Simulation summary

We ran GGA-PBEsol on monoclinic Ga2AgRh3 (P2/m) (remark: doubtful: it relaxed to a cell whose proportions differ from the given one's by over 8%; without LO-TO splitting) and found that its highest zone-center phonon frequency is 273 cm-1.

When tetragonal Al3NiCoRu (P4mm) (under biaxial strain of -1% in the (001) plane) is calculated with HSE, the volume is 11.9 Å³/atom.

When orthorhombic Al2In3P5 (Imm2) is calculated with GGA-PBEsol, the bulk modulus is 75 GPa.

When B5N2SbPAs (Cm) is calculated with BEEF-vdW, the density of states within about 0.4 eV of the Fermi level is 0.059 states/eV per atom.

When ZnIn4P4S (R3m) is calculated with MACE-MPA-0 (machine-learned potential), the bulk modulus is 65 GPa.

We ran MS-PBEl on hexagonal In3PdIr2Mg3 (P-62m) and found that its volume is 17.7 Å³/atom.

When orthorhombic dicalcium cuprate (Immm) (ε_[001] = +1%, uniaxial) is calculated with PET-MAD-S 1.6 (machine-learned potential) (remark: without LO-TO splitting), the highest zone-center phonon frequency is 667 cm-1. In the lab, unstrained Ca2CuO3 (Immm) shows a highest zone-centre phonon of 670 cm⁻¹ (powder, FTIR transmission).

When tetragonal Ir2SrAs2 (I4/mmm) (at the lattice parameters of SrNi2As2) is calculated with AM05 (remark: doubtful: it relaxed to a cell whose proportions differ from the given one's by over 8%), the density of states within about 0.2 eV of the Fermi level is 0.760 states/eV per atom.

We ran BEEF-vdW on MgYZnGa (F-43m) (on the lattice of MgYAuGa) and found that its lowest optical phonon at the zone centre (negative if imaginary) is 122.2 cm⁻¹.

When tetragonal Bi2Sn2ZrTi (P4mm) is calculated with LDA, the volume is 22.8 Å³/atom.

We ran LDA on orthorhombic Cd2Zr (Fddd) (at the lattice parameters of ZrSn2) and found that its density of states within about 0.2 eV of the Fermi level is 1.134 states/eV per atom.

When rhombohedral CdMgO2 (R3m) is calculated with r²SCAN, the lattice constant a is 3.373 Å, the lattice constant c is 17.07 Å, the density is 4.997 g/cm³, the mean distance to the nearest neighbour is 2.022 Å, the shortest distance from O to its first shell of neighbours is 1.940 Å and the longest distance from O to its first shell of neighbours is 2.202 Å.